## Pd3Ir2PtGe3 (palladium iridium platinum germanide) (Pm)
DFT (PBE) results
remark: doubtful: it includes the strain energy of another functional's geometry
mixing energy relative to PdPtGe and PdIrGe in the Pm structure: -14.68 meV per atom

## Sc6InN7 (scandium indium nitride) (Immm), neutral missing Sc atom (site 1 of 3), 28-atom cell, chemical potentials of the pure elements
PET-OMat-S (machine-learned potential) results
energy of formation: 9.16 eV

## InGaAlAs3 (indium gallium aluminum arsenide) (P3m1), (11-20) facet, 4.2 Å thick film
DFT (PBE) results
surface energy per unit area: 0.43 J m-2

## TaMo3S8 (tantalum molybdenum sulfide) (Pmm2)
PBE+D3(BJ) results
unit cell dimension a: 3.191 angstrom
b-axis length: 11.95 angstrom
unit cell dimension c: 5.532 angstrom

## ZnTe (P6422), (11-20) surface, 7.8 Å film
DFT (PBE) results
ionisation energy: 4.35 eV
observed: ZnTe (cubic): ionisation energy = 5.76 eV (298 K, photoelectric threshold)

## intermetallic PtSn4 (Ccce), (001) facet, 13.1 Å thick film
PET-MAD-S 1.6 (machine-learned potential) results
surface energy per unit area: 0.60 J m-2

## MoSi2-type CuZr2, (001) facet, 22.1 Å thick film
DFT (PBEsol) results
workfunction: 4.01 eV

## AlGa3In3N8Y (Pm)
DFT (LDA) results
cell volume per atom: 13.3 Å³ per atom

## lonsdaleite Ge, (0001) facet, slab thickness 13.2 Å, H-passivated
DFT (r2SCAN) results
calculated direct band gap: 0.376 eV

## Na2PtC2 (sodium platinum carbide) (P-3m1), neutral Na interstitial, 30-atom cell, chemical potentials of the pure elements
r2SCAN+rVV10 results
remark: doubtful
energy of formation: -0.29 eV

## GePt2Si (Pmc21), (010) facet, 12.2 Å thick film
DFT (PBE) results
DOS within ~0.2 eV of E_F: 0.448 states/eV per atom

## GaAs (gallium arsenide), Se-for-As substitution, on 1 of 16 sublattice sites
PBEsol+D3(BJ) results
calculated width of the largest electronic gap close to E_F: 0.323 eV
calculated energy of the lowest unoccupied state relative to the highest occupied state: 0.000 eV
observed: undoped GaAs (zincblende, F-43m): band gap = 1.43 eV

## TaMoO4 (tantalum molybdenum oxide) (P-6m2)
rev-vdW-DF2 results
remark: doubtful
DOS within ~0.4 eV of E_F: 0.343 states/eV per atom

## In4GaAs5 (indium gallium arsenide) (Imm2)
PET-MAD-S 1.6+D3(BJ) (machine-learned potential) results
shear modulus (VRH average): 27.60 GPa
E_Hill: 71.52 GPa
Poisson's ratio (Voigt–Reuss–Hill average): 0.296
theoretical Vickers hardness (H_v, empirical model): 4.167 GPa
longitudinal sound speed in the polycrystalline material: 4.125 km s⁻¹
aggregate shear-wave velocity V_S: 2.221 km s⁻¹

## NaCl (sodium chloride), (110) facet, 11.9 Å thick film
DFT (PBE) results
electron affinity: 1.97 eV
observed: NaCl (Fm-3m): electron affinity = 0.8 eV (published photoelectric threshold minus luminescence-excitation gap)

## AsIn5P4 (R3m), (11-20) facet, 4.2 Å thick film
DFT (PBE) results
calculated direct band gap: 1.771 eV